Simulation summary

| Crystal | Space group | Case | observed | Functional | Remark | Result |
|---|---|---|---|---|---|---|
| CdPb2ZnO4 | Imm2 | at 5 GPa | - | r2SCAN | - | a 5.680 angstrom; lattice parameter b 5.765 angstrom; unit-cell parameter c 7.792 angstrom; density 8.542 g/cm3; mean distance to the closest neighbouring atom 2.112 angstrom; shortest Pb–neighbor distance in the first coordination shell 2.311 angstrom |
| gamma-Ta2Ba4O9 | #176 | at a pressure of 12 GPa | Ta2Ba4O9 (P63/m) at ambient pressure: a = 6.189, c = 16.128 Å (diffraction) | r2SCAN | - | a 5.945 angstrom; unit-cell parameter c 15.55 angstrom; density 7.362 g/cm3; mean distance to the closest neighbouring atom 2.106 angstrom; shortest O–neighbor distance in the first coordination shell 1.871 angstrom; longest O–X distance (X = first-shell neighbor) 2.117 angstrom |
| ordered KSbS0.5Se1.5 | #1 | - | - | HSE06 | - | a 6.559 angstrom; lattice parameter b 6.696 angstrom; unit-cell parameter c 7.138 angstrom; density 3.670 g/cm3; mean distance to the closest neighbouring atom 2.714 angstrom; shortest Sb–neighbor distance in the first coordination shell 2.416 angstrom |
| GaNiZr4N2 | #187 | ε_biax = -0.75% in the (0001) plane | - | r2SCAN | - | a 3.238 angstrom; unit-cell parameter c 13.54 angstrom; density 7.043 g/cm3; mean distance to the closest neighbouring atom 2.405 angstrom; shortest Ni–neighbor distance in the first coordination shell 2.692 angstrom; longest Ni–X distance (X = first-shell neighbor) 2.692 angstrom |
| Ti10ON | #2 | uniaxial strain ∥ [001]: -1% | - | r2SCAN | - | a 5.135 angstrom; lattice parameter b 5.589 angstrom; unit-cell parameter c 7.500 angstrom; density 4.726 g/cm3; mean distance to the closest neighbouring atom 2.062 angstrom; shortest Ti–neighbor distance in the first coordination shell 2.028 angstrom |
| ordered Mg0.5Zn0.5In2Se4 | #160 | - | - | HSE06 | - | a 7.993 angstrom; unit-cell parameter c 19.41 angstrom; density 5.478 g/cm3; mean distance to the closest neighbouring atom 2.629 angstrom |
| Ga3Fe13 | #38 | at a pressure of 10 GPa | - | r2SCAN | - | a 8.018 angstrom; lattice parameter b 5.626 angstrom; unit-cell parameter c 8.120 angstrom; density 8.479 g/cm3; mean distance to the closest neighbouring atom 2.431 angstrom; shortest Fe–neighbor distance in the first coordination shell 2.417 angstrom |
| Ir3SmB | #221 | - | - | PBEsol | - | a 4.209 angstrom; density 16.43 g/cm3; mean distance to the closest neighbouring atom 2.279 angstrom |
| SnGe5SeTe5 | #8 | uniaxial strain ∥ [001]: -1.5% | - | r2SCAN | - | a 23.39 angstrom; lattice parameter b 4.212 angstrom; unit-cell parameter c 7.159 angstrom; density 5.901 g/cm3; mean distance to the closest neighbouring atom 2.765 angstrom; shortest Sn–neighbor distance in the first coordination shell 2.818 angstrom |
| NbW2Mo4 | C2/m | -1.6% uniaxial strain along [001] | - | r2SCAN | - | a 18.36 angstrom; lattice parameter b 4.516 angstrom; unit-cell parameter c 2.708 angstrom; density 12.55 g/cm3; mean distance to the closest neighbouring atom 2.708 angstrom; shortest Mo–neighbor distance in the first coordination shell 2.708 angstrom |
| SnCdCu2Te4 | #121 | - | a = 6.198, c = 12.256 Å (stannite, 300 K), density 6.1318 g/cm³ (tetragonal, calculated from lattice parameters, X-ray diffraction) | r2SCAN | - | a 6.255 angstrom; unit-cell parameter c 12.37 angstrom; density 5.958 g/cm3; mean distance to the closest neighbouring atom 2.645 angstrom; shortest Te–neighbor distance in the first coordination shell 2.585 angstrom; longest Te–X distance (X = first-shell neighbor) 2.841 angstrom |
| SbTeSe3 | #11 | - | - | r2SCAN | - | a 6.530 angstrom; lattice parameter b 4.259 angstrom; unit-cell parameter c 11.17 angstrom; density 5.248 g/cm3; mean distance to the closest neighbouring atom 2.637 angstrom; cell angle beta (conventional cell) 97.92 ° |
| Zn2Ba2AsSbF2 | #99 | - | - | PBEsol | - | a 4.295 angstrom; unit-cell parameter c 9.537 angstrom; density 6.043 g/cm3; mean distance to the closest neighbouring atom 2.620 angstrom |
| AuSrP | #194 | - | - | r2SCAN | - | a 4.344 angstrom; unit-cell parameter c 8.504 angstrom; density 7.542 g/cm3; mean distance to the closest neighbouring atom 2.768 angstrom |
| rocksalt HgO | - | at a pressure of 4 GPa | HgO (Pnma) at ambient pressure: density 11.14 g/cm³ (293 K, red form) | r2SCAN | - | a 4.831 angstrom; density 12.76 g/cm3; mean distance to the closest neighbouring atom 2.415 angstrom; shortest Hg–neighbor distance in the first coordination shell 2.415 angstrom; longest Hg–X distance (X = first-shell neighbor) 2.415 angstrom; volume strain εV -2.711 % |
| PtNa2S2 | #71 | uniaxial strain ∥ [010]: -0.8% | - | HSE06 | - | a 3.524 angstrom; lattice parameter b 6.657 angstrom; unit-cell parameter c 8.496 angstrom; density 5.085 g/cm3; mean distance to the closest neighbouring atom 2.603 angstrom; shortest Pt–neighbor distance in the first coordination shell 2.347 angstrom |
| SrZnF4 | I41/a | - | a = 5.44, c = 11.645 Å (scheelite) | r2SCAN | - | a 5.452 angstrom; unit-cell parameter c 11.62 angstrom; density 4.402 g/cm3; mean distance to the closest neighbouring atom 2.018 angstrom; shortest Sr–neighbor distance in the first coordination shell 2.478 angstrom; longest Sr–X distance (X = first-shell neighbor) 2.504 angstrom |
| LuNiIn2 | Cmcm | +1.2% biaxial strain in the (001) plane | - | r2SCAN | - | a 4.292 angstrom; lattice parameter b 10.38 angstrom; unit-cell parameter c 7.229 angstrom; density 9.558 g/cm3; mean distance to the closest neighbouring atom 2.697 angstrom; shortest In–neighbor distance in the first coordination shell 2.633 angstrom |
| Al2In4Sb3As3 | #115 | ε_biax = -1.2% in the (001) plane | - | r2SCAN | - | a 4.328 angstrom; unit-cell parameter c 18.84 angstrom; density 5.191 g/cm3; mean distance to the closest neighbouring atom 2.633 angstrom; shortest Sb–neighbor distance in the first coordination shell 2.652 angstrom; longest Sb–X distance (X = first-shell neighbor) 2.787 angstrom |
| CaTiPb2O6 | F-43m | - | - | HSE06 | - | a 8.078 angstrom; density 7.538 g/cm3; mean distance to the closest neighbouring atom 2.136 angstrom |
| H4MnO2Cl2 | #12 | uniaxial strain ∥ [001]: -3% | H4MnO2Cl2 (C2/m): a = 7.406, b = 8.803, c = 3.688 Å (298 K, X-ray powder diffraction, on the paper's own axes); unstrained H4MnO2Cl2 (C2/m): density 2.272 g/cm³ (pycnometry) | r2SCAN | not the ground state | a 7.419 angstrom; lattice parameter b 8.696 angstrom; unit-cell parameter c 3.573 angstrom; density 2.356 g/cm3; mean distance to the closest neighbouring atom 1.380 angstrom; shortest H–neighbor distance in the first coordination shell 0.976 angstrom |
| Pd8TeSe | C2 | +2% biaxial strain in the (001) plane | - | r2SCAN | - | a 9.990 angstrom; lattice parameter b 5.012 angstrom; unit-cell parameter c 8.051 angstrom; density 10.83 g/cm3; mean distance to the closest neighbouring atom 2.569 angstrom; shortest Se–neighbor distance in the first coordination shell 2.439 angstrom |
| MnCuCs2I5Cl | #42 | moments aligned in the same direction | - | PBEsol | - | a 11.02 angstrom; lattice parameter b 11.40 angstrom; unit-cell parameter c 11.37 angstrom; density 4.901 g/cm3; mean distance to the closest neighbouring atom 2.774 angstrom |
| chalcopyrite CuBSe2 | #122 | at a pressure of 6 GPa | - | HSE06 | - | a 5.227 angstrom; unit-cell parameter c 9.388 angstrom; density 6.015 g/cm3; mean distance to the closest neighbouring atom 2.122 angstrom; shortest B–neighbor distance in the first coordination shell 2.044 angstrom; longest B–X distance (X = first-shell neighbor) 2.044 angstrom |